Simulation summary

Task: estimate the MACE-MPA-0 (machine-learned potential) result for Ba2ErTaO6 (Fm-3m).
Answer: formation energy -3.34 eV atom⁻¹

Task: estimate the r²SCAN result for AgIn3P2Se2 (P-4m2) (remark: doubtful: two programs disagree under PBEsol).
Answer: c-axis κ_lat at 300 K 1.232 W m-1 K-1

Task: estimate the HSE06+D3 result for GaSF (P3m1) (remark: doubtful: two programs disagree under rVV10).
Answer: avg. NN distance (Ga) 1.759 Å

Task: estimate the AM05 result for SrMgAu2 (P4/mmm) (constrained to the CaMgAu2 lattice).
Answer: electronic DOS in a window of about ±0.2 eV centered on the Fermi energy 0.441 states/eV per atom

Q: What does SevenNet-l3i5 (machine-learned potential) give for A15 Ti3Ir (Pm-3n) (+2.4% biaxial strain in the (001) plane) (remark: without LO-TO splitting)?
A: The highest optical phonon frequency at Γ is 363 cm^-1.

Q: What does HSE give for TiAl5 (R-3c) (remark: doubtful: it includes the strain energy of another functional's geometry)?
A: The formation energy is -0.22 eV atom⁻¹.

Task: estimate the GGA-PBEsol result for MgCu3B (Amm2).
Answer: lowest zone-center optical phonon frequency (negative if imaginary) 66.44 cm^-1

Task: estimate the r2SCAN+SOC result for ordered KNa0.25Li0.75S0.5Se0.5 (Fmm2).
Answer: formation energy -1.38 eV atom⁻¹

Task: estimate the GGA-PBEsol result for TaCo2Ni (P4/mmm) (constrained to the TaRh2Ni lattice).
Answer: lowest zone-center optical phonon frequency (negative if imaginary) 109.6 cm^-1

Task: estimate the GGA-PBEsol result for Ga3AsSb2 (P3m1).
Answer: formation energy -0.16 eV atom⁻¹

Task: estimate the GGA-PBEsol result for PdSn2 (Fm-3m).
Answer: elastic stiffness constant C44 21.08 GPa, Voigt-Reuss-Hill Poisson ratio ν_VRH 0.387, vL (polycrystal) 3.806 km s⁻¹, transverse wave speed cT in a polycrystalline solid 1.633 km s⁻¹ and Debye temperature from elastic wave velocities 195.1 K
In experiments on PdSn2 (tetragonal, I41/acd), the Debye temperature is 172.2 K (calorimetric, low-temperature heat capacity).

Task: estimate the PBEsol+DMFT result for Ni2Ag3 (R-3m).
Answer: largest long-lived d-shell local moment in the paramagnetic state 0.474 μB, highest instantaneous on-site magnetic moment of the d electrons 1.018 μB and quasiparticle mass enhancement 1/Z 3.072